Formula & Space group & Case & measured & Theory & Result \\
\hline
AlLiRb2F6 & Fm-3m & element: Li & - & PBEsol, harmonic & lowest zone-centre optic phonon wavenumber calculated with PBEsol (negative when imaginary) 110 cm-1; highest zone-centre vibrational frequency in PBEsol neglecting LO–TO splitting 532 cm-1; PBEsol-calculated frequency of the lowest-lying cell-doubling phonon (negative for an unstable mode) 18 cm-1; GGA-PBEsol frequency of the leading phonon instability (negative, 0 if absent) -20 cm-1; upper edge of the PBEsol phonon spectrum 604 cm-1 \\
Co2P & Fm-3m & - & - & PBEsol, harmonic & lowest zone-centre optic phonon wavenumber calculated with PBEsol (negative when imaginary) 310 cm-1; highest zone-centre vibrational frequency in PBEsol neglecting LO–TO splitting 418 cm-1; PBEsol-calculated frequency of the lowest-lying cell-doubling phonon (negative for an unstable mode) 177 cm-1; GGA-PBEsol frequency of the leading phonon instability (negative, 0 if absent) 0 cm-1; upper edge of the PBEsol phonon spectrum 443 cm-1; PBEsol mean phonon frequency ⟨ω⟩ 290 cm-1 \\
elpasolite Cs2NaBiF6 & Fm-3m & element: F & - & PBEsol, harmonic & lowest zone-centre optic phonon wavenumber calculated with PBEsol (negative when imaginary) 37 cm-1; highest zone-centre vibrational frequency in PBEsol neglecting LO–TO splitting 447 cm-1; PBEsol-calculated frequency of the lowest-lying cell-doubling phonon (negative for an unstable mode) 38 cm-1; GGA-PBEsol frequency of the leading phonon instability (negative, 0 if absent) 0 cm-1; upper edge of the PBEsol phonon spectrum 447 cm-1; PBEsol mean phonon frequency ⟨ω⟩ 151 cm-1 \\
Al9Co3Nd2 & Cmcm & - & - & PBEsol, harmonic & lowest zone-centre optic phonon wavenumber calculated with PBEsol (negative when imaginary) 97 cm-1; highest zone-centre vibrational frequency in PBEsol neglecting LO–TO splitting 383 cm-1; PBEsol-calculated frequency of the lowest-lying cell-doubling phonon (negative for an unstable mode) 66 cm-1; GGA-PBEsol frequency of the leading phonon instability (negative, 0 if absent) 0 cm-1; upper edge of the PBEsol phonon spectrum 383 cm-1; PBEsol mean phonon frequency ⟨ω⟩ 232 cm-1 \\
WB & Pnma & - & - & PBEsol, harmonic & lowest zone-centre optic phonon wavenumber calculated with PBEsol (negative when imaginary) 90 cm-1; highest zone-centre vibrational frequency in PBEsol neglecting LO–TO splitting 699 cm-1; PBEsol-calculated frequency of the lowest-lying cell-doubling phonon (negative for an unstable mode) 28 cm-1; GGA-PBEsol frequency of the leading phonon instability (negative, 0 if absent) 0 cm-1; upper edge of the PBEsol phonon spectrum 713 cm-1; PBEsol mean phonon frequency ⟨ω⟩ 362 cm-1 \\
Re3Ni & Pm-3m & element: Ni & - & PBEsol, harmonic & lowest zone-centre optic phonon wavenumber calculated with PBEsol (negative when imaginary) 125 cm-1; highest zone-centre vibrational frequency in PBEsol neglecting LO–TO splitting 213 cm-1; PBEsol-calculated frequency of the lowest-lying cell-doubling phonon (negative for an unstable mode) 92 cm-1; GGA-PBEsol frequency of the leading phonon instability (negative, 0 if absent) 0 cm-1; upper edge of the PBEsol phonon spectrum 235 cm-1; PBEsol mean phonon frequency ⟨ω⟩ 156 cm-1 \\
VBO4 & P3_121 & element: V & - & PBEsol, harmonic & lowest zone-centre optic phonon wavenumber calculated with PBEsol (negative when imaginary) 44 cm-1; highest zone-centre vibrational frequency in PBEsol neglecting LO–TO splitting 1115 cm-1; PBEsol-calculated frequency of the lowest-lying cell-doubling phonon (negative for an unstable mode) 39 cm-1; GGA-PBEsol frequency of the leading phonon instability (negative, 0 if absent) 0 cm-1; upper edge of the PBEsol phonon spectrum 1127 cm-1; PBEsol mean phonon frequency ⟨ω⟩ 522 cm-1 \\
Cu2Pr2Ba & Cmmm & element: Ba & - & PBEsol, harmonic & lowest zone-centre optic phonon wavenumber calculated with PBEsol (negative when imaginary) 35 cm-1; highest zone-centre vibrational frequency in PBEsol neglecting LO–TO splitting 171 cm-1; PBEsol-calculated frequency of the lowest-lying cell-doubling phonon (negative for an unstable mode) 20 cm-1; GGA-PBEsol frequency of the leading phonon instability (negative, 0 if absent) 0 cm-1; upper edge of the PBEsol phonon spectrum 177 cm-1; PBEsol mean phonon frequency ⟨ω⟩ 92 cm-1 \\
OsTeSe & P213 & element: Te & - & PBEsol, harmonic & lowest zone-centre optic phonon wavenumber calculated with PBEsol (negative when imaginary) 105 cm-1; highest zone-centre vibrational frequency in PBEsol neglecting LO–TO splitting 239 cm-1; PBEsol-calculated frequency of the lowest-lying cell-doubling phonon (negative for an unstable mode) 71 cm-1; GGA-PBEsol frequency of the leading phonon instability (negative, 0 if absent) 0 cm-1; upper edge of the PBEsol phonon spectrum 246 cm-1; PBEsol mean phonon frequency ⟨ω⟩ 177 cm-1 \\
CrB2 & R-3m & - & - & PBEsol, harmonic & lowest zone-centre optic phonon wavenumber calculated with PBEsol (negative when imaginary) 279 cm-1; highest zone-centre vibrational frequency in PBEsol neglecting LO–TO splitting 1062 cm-1; PBEsol-calculated frequency of the lowest-lying cell-doubling phonon (negative for an unstable mode) 158 cm-1; GGA-PBEsol frequency of the leading phonon instability (negative, 0 if absent) 0 cm-1; upper edge of the PBEsol phonon spectrum 1109 cm-1; PBEsol mean phonon frequency ⟨ω⟩ 550 cm-1 \\
periclase (MgO) & - & - & highest zone-centre phonon = 396 cm⁻¹ (rocksalt, single crystal, 300 K, infrared spectroscopic ellipsometry) & PBEsol, harmonic & lowest zone-centre optic phonon wavenumber calculated with PBEsol (negative when imaginary) 387 cm-1; highest zone-centre vibrational frequency in PBEsol neglecting LO–TO splitting 387 cm-1; PBEsol-calculated frequency of the lowest-lying cell-doubling phonon (negative for an unstable mode) 271 cm-1; GGA-PBEsol frequency of the leading phonon instability (negative, 0 if absent) 0 cm-1; upper edge of the PBEsol phonon spectrum 692 cm-1; PBEsol mean phonon frequency ⟨ω⟩ 388 cm-1 \\